crystal; symmetry; system; functional; remark; result; expt.
Rb2SiP2; #72; -; DFT (LDA); -; hole mass (harmonic mean over directions) 0.806 m_e; -
RbAgCaH4; #107; in the RbKCaH4 lattice; HISS+SOC; -; calculated band gap 3.20 eV; -
Al3Rh2; #164; -; DFT (LDA); -; density of states within about 0.2 eV of the Fermi level 0.569 states/eV per atom; -
MgCdZn4O6; P3m1; -; DFT (PBEsol); -; "hole mass (harmonic mean over directions) 0.577 m_e; shear modulus (Hill average) 34.18 GPa; Young's modulus (Hill average) 94.30 GPa; elastic constant C11 178.3 GPa; elastic constant C12 106.8 GPa"; -
TiNb3Ru; R3m; -; DFT (PBEsol); -; "longitudinal speed of sound in a polycrystal 5.546 km/s; transverse speed of sound in a polycrystal 2.498 km/s; elastic Debye temperature 331.4 K"; -
Hf2IrAl3; #166; -; hybrid DFT (HSE06); doubtful: it includes the strain energy of another functional's geometry; formation energy -0.79 eV per atom; -
ZrNbW; Imma; -; optB86b-vdW; -; density of states within about 0.4 eV of the Fermi level 1.103 states/eV per atom; -
Pt5Cd; #123; -; DFT (r2SCAN); -; volume 15.8 Å³ per atom; -
MgZn2In2O6; R3m; -; SevenNet-l3i5 (machine-learned potential); -; formation energy -1.66 eV per atom; -
CsAuMgTe2; #67; -; hybrid DFT (HSE06); -; calculated band gap 2.87 eV; -
hexagonal vanadium diboride; -; -; DFT (r2SCAN); -; phonon-limited resistivity at 300 K 8.0 μΩ cm; resistivity = 23 μΩ cm (298 K)
Ca2CoNiIn4; #38; -; DFT (PBEsol); -; volume 20.7 Å³ per atom; -
HfCuNiAl; P63mc; -; DFT (r2SCAN); -; "resistivity from phonons at 300 K (in the basal plane) 28.17 μΩ cm; resistivity from phonons at 300 K (along c) 72.29 μΩ cm; electron-phonon coupling constant λ 0.394; electrons' mean free path at 300 K 5.263 nm"; -
Y4Se5S; P-1; -; DFT (PBEsol); -; formation energy -1.91 eV per atom; -
Li7Zn; #225; -; MS0; -; density of states within about 0.2 eV of the Fermi level 0.460 states/eV per atom; -
RuNiRh; #107; -; rev-vdW-DF2; -; "density of states within about 0.2 eV of the Fermi level 1.378 states/eV per atom; mean Fermi velocity 3.394 10⁵ m/s"; -
ordered Ga0.75Al0.25P; #115; (001) plane strained biaxially by +0.75%; DFT (r2SCAN); -; "lattice constant a 3.890 Å; lattice constant c 10.82 Å; density 3.651 g/cm³; mean distance to the nearest neighbour 2.368 Å; shortest distance from P to its first shell of neighbours 2.367 Å; longest distance from P to its first shell of neighbours 2.372 Å"; -
Sr2Pb2Ge2Sb3As; #8; -; DFT (r2SCAN); -; volume 30.8 Å³ per atom; -
K2RbSc3Te6; #8; -; DFT (PBEsol); -; volume 32.0 Å³ per atom; -
CoRhAs2; Pmn21; -; PET-OMat-S (machine-learned potential); -; formation energy -0.34 eV per atom; -
CaNi4O8; #166; (0001) plane strained biaxially by +1%; DFT (LDA); -; "density of states within about 0.4 eV of the Fermi level 0.542 states/eV per atom; spin polarisation near the Fermi level 21.25 %; largest spin moment on one atom 1.357 μB"; -
KRuSe2; #160; -; PET-OMat-S (machine-learned potential); -; lowest optical phonon at the zone centre (negative if imaginary) 94.17 cm⁻¹; -
manganese aluminium boride MAB phase; -; -; DFT (r2SCAN); -; "lattice constant a 2.868 Å; lattice constant b 11.04 Å; lattice constant c 2.813 Å; density 5.908 g/cm³; mean distance to the nearest neighbour 1.994 Å; shortest distance from Mn to its first shell of neighbours 2.112 Å"; a = 2.918, b = 11.038, c = 2.893 Å (orthorhombic Fe2AlB2-type MAB phase, single crystal, on the paper's own axes)
ZrTiCSe; #187; -; DFT (PBEsol); -; calculated band gap 0.00 eV; -